First-principles data

Mg₂PbZnTe₄ (Pm) was studied in GW (G₀W₀@PBEsol), where its calculated VBM–CBM gap equals 1.21 eV.
Ca4Bi2O (I4/mmm) (+3.6% shear strain between [001] and [100]) was studied in vdW-DF-C09, where its calculated VBM–CBM gap equals 0.72 eV.
CaZn2O3 (Immm) (at 10 GPa) was studied in B3LYP, where its calculated VBM–CBM gap equals 3.57 eV.
Ag₃SiTe₄ (I-42m) (cell parameters taken from Cu₃SiTe₄) was studied in DFT-r2SCAN, where its calculated VBM–CBM gap equals 0.00 eV.
Ba₆Bi₃N₂ (I4/mmm) (under uniaxial strain of -1% in the [110] direction) was studied in DFT-HSE06 (remark: doubtful: it relaxed to a cell whose proportions differ from the given one's by over 8%), where its calculated VBM–CBM gap equals 0.00 eV.
ScCr₄C₄ (I4/m) (under an applied pressure of 4 GPa) was studied in DFT (LDA), where its calculated VBM–CBM gap equals 0.00 eV.
Ti₃Pd₅ (P4/mmm) was studied in HSE03, where its calculated VBM–CBM gap equals 0.00 eV.
Within DFT (LDA), MoPd₃Si₅ (P3m1) is found to have a calculated VBM–CBM gap of 0.00 eV.
Within DFT-PBEsol, Co (Pm-3n) is found to have a calculated VBM–CBM gap of 0.00 eV. In experiments on Co (P63/mmc), the band gap is 0 eV (a metal, no gap).
SrPbSCl2 (P2/m) (on the lattice of SrCaSCl2) was studied in DFT (LDA), where its calculated VBM–CBM gap equals 2.24 eV.
Within DFT (LDA), CoNi₁₂Au₃ (P4/mmm) is found to have a calculated VBM–CBM gap of 0.00 eV.
Al₆Se₅S (P3m1) ((0001) biaxial strain, ε∥ = +3%, ε⊥ = 0) was studied in PBEsol+D3, where its calculated VBM–CBM gap equals 1.13 eV.